{"formula": "In6P3AsSb2", "sg": "P3m1", "xc": "r2SCAN", "volume [Å³ per atom]": 29}
{"formula": "GaAl2Sb3", "sg": "C2221", "xc": "WC", "volume [Å³ per atom]": 29}
{"formula": "Sc2Te", "sg": "P63/mmc", "xc": "PBEsol", "volume [Å³ per atom]": 25}
{"formula": "ZrTa2Si2", "sg": "P4/mbm", "xc": "PET-OMAD-S (machine-learned potential)", "volume [Å³ per atom]": 16}
{"formula": "ordered In0.5Ga1.5NAs", "sg": "P3m1", "xc": "r2SCAN", "volume [Å³ per atom]": 18}
{"formula": "NaLi2BiBr6", "sg": "R-3", "case": "(0001) biaxial strain, ε = +0.75%", "xc": "PBEsol", "volume [Å³ per atom]": 29}
{"formula": "ordered La3N2Te0.5S0.5", "sg": "C2/m", "xc": "HISS", "volume [Å³ per atom]": 22}
{"formula": "W2CoIrNi2Si6", "sg": "Fmm2", "xc": "SG4", "volume [Å³ per atom]": 14}
{"formula": "Ga2C", "sg": "P63/mmc", "xc": "PBEsol", "volume [Å³ per atom]": 14}
{"formula": "Nb2Ru6B", "sg": "Fm-3m", "xc": "r2SCAN", "volume [Å³ per atom]": 14}
{"formula": "ordered ZnS0.4Se0.6", "sg": "Imm2", "xc": "PBEsol", "volume [Å³ per atom]": 21}
{"formula": "Ta2NbN3", "sg": "P-62c", "xc": "r2SCAN", "volume [Å³ per atom]": 11}
{"formula": "Cd5ZnS2Te4", "sg": "P3m1", "xc": "HSE06", "volume [Å³ per atom]": 31}
{"formula": "ordered Al0.8In0.2P0.8Sb0.2", "sg": "I-4", "xc": "HSE06", "volume [Å³ per atom]": 23}
{"formula": "WRh3", "sg": "P63/mmc", "xc": "HSE06", "volume [Å³ per atom]": 14, "measured": "volume = 14.00 Å³/atom (diffraction)"}
{"formula": "O3-NaCoO2", "sg": "R-3m", "xc": "r2SCAN", "volume [Å³ per atom]": 9}
{"formula": "SrO2", "sg": "Cmcm", "xc": "CHGNet 0.3.0 (machine-learned potential)", "volume [Å³ per atom]": 17, "measured": "SrO2 (I4/mmm): volume = 13.76 Å³/atom (diffraction)"}
{"formula": "SnGe2C", "sg": "R3m", "case": "at 6 GPa", "xc": "PBEsol", "volume [Å³ per atom]": 18}
{"formula": "Hf3GeO8", "sg": "P-43m", "xc": "PET-OMAD-S+D3(BJ) (machine-learned potential)", "volume [Å³ per atom]": 10}
{"formula": "ordered GaAs0.25P0.75", "sg": "P-43m", "xc": "PET-OMAD-S (machine-learned potential)", "volume [Å³ per atom]": 21}
{"formula": "ordered Zn1.5Cd0.5OSe", "sg": "C2", "xc": "SevenNet-0 (machine-learned potential)", "volume [Å³ per atom]": 19}
{"formula": "Cu4ZnGe2", "sg": "P4/mmm", "xc": "r2SCAN", "volume [Å³ per atom]": 14}
{"formula": "Al4As3Sb", "sg": "Pmm2", "xc": "MS1", "volume [Å³ per atom]": 25}
{"formula": "AlPO4", "sg": "P21", "case": "(001) biaxial strain, ε = -1.2%", "xc": "HISS", "volume [Å³ per atom]": 16, "measured": "unstrained AlPO4 (P3221): volume = 12.88 Å³/atom (298 K, diffraction)"}